First-principles data

When Sc2GaP (space group Cmcm) is calculated with HSE06, the K_0 is 89 GPa.

Experimentally, SrTiO3 (Pm-3m) has a volume of 11.91 Å³/atom (diffraction). We ran rigid-ion Morse (force field) on STO (space group R-3) and found that its volume is 13.7 Å³/atom.

We ran PET-OMAD-S (machine-learned potential) on Ti6PdSb2 (space group P-62m) and found that its lowest optical phonon frequency at Γ (imaginary shown as negative) is 105.8 cm⁻¹.

We ran PET-OMat-S (machine-learned potential) on Mg4Pt3AuGa2 (space group C2) and found that its volume is 18.2 Å³/atom.

We ran PET-OMAD-S (machine-learned potential) on AgBiSCl2 (space group Cmcm) (remark: without LO-TO splitting) and found that its highest Γ-point phonon frequency is 320 cm⁻¹.

When Sc2AuIn (space group P4/mmm) (at a pressure of 2 GPa) is calculated with PET-OMat-S (machine-learned potential), the volume is 20.8 Å³/atom.

When AgMg5 (space group P-62m) is calculated with rVV10, the density of states within about 0.4 eV of the Fermi energy is 0.322 states/eV per atom.

We ran PBE0 on zincblende cadmium selenide (-1.5% [110] uniaxial strain) and found that its lowest optical phonon frequency at Γ (imaginary shown as negative) is 163.5 cm⁻¹.

When Zr2AuC (space group R-3m) is calculated with r²SCAN, the density of states within about 0.2 eV of the Fermi energy is 0.741 states/eV per atom, the average Fermi velocity is 3.152 10⁵ m/s, the isotropically averaged Drude plasma energy is 3.745 eV, the free-carrier plasma energy in the ab plane is 3.972 eV, the c-axis Drude plasma frequency is 3.244 eV and the ρ × λ (directional average) is 12.62 10⁻¹⁶ Ω m².

We ran HSE06 on BaLaZn2Sb2 (space group P-3m1) and found that its density of states within about 0.2 eV of the Fermi energy is 0.527 states/eV per atom.

We ran HSE06 on ScSbSe (space group P4/nmm) and found that its K_0 is 57 GPa.

We ran PBEsol on W4GaGe (space group P4/mmm) and found that its ρλ product along [001] is 8.041 10⁻¹⁶ Ω m².

We ran HSE06 on MnCo2Al (space group Fm-3m) ((001) biaxial strain, ε = +0.8%) and found that its density of states within about 0.2 eV of the Fermi energy is 0.401 states/eV per atom, its spin polarisation of the electronic states near the Fermi level is -35.06 % and its maximum local spin moment is 3.980 μ_B.

When Co3AsTe4 (space group I-42m) is calculated with PBEsol, the total magnetic moment per atom is 0.02 μB per atom.

We ran PET-OMAD-S (machine-learned potential) on Ca2AgSn (space group P4/mmm) and found that its Voigt–Reuss–Hill shear modulus is 20.01 GPa, its isotropic Young's modulus in the Voigt–Reuss–Hill (VRH) scheme is 51.28 GPa, its C11 is 52.08 GPa, its C12 is 32.18 GPa, its C13 is 30.03 GPa and its C33 is 64.37 GPa.

When AuRh (space group P-6m2) (keeping the IrRh lattice) is calculated with r2SCAN+rVV10, the total magnetic moment per atom is 0.40 μB per atom.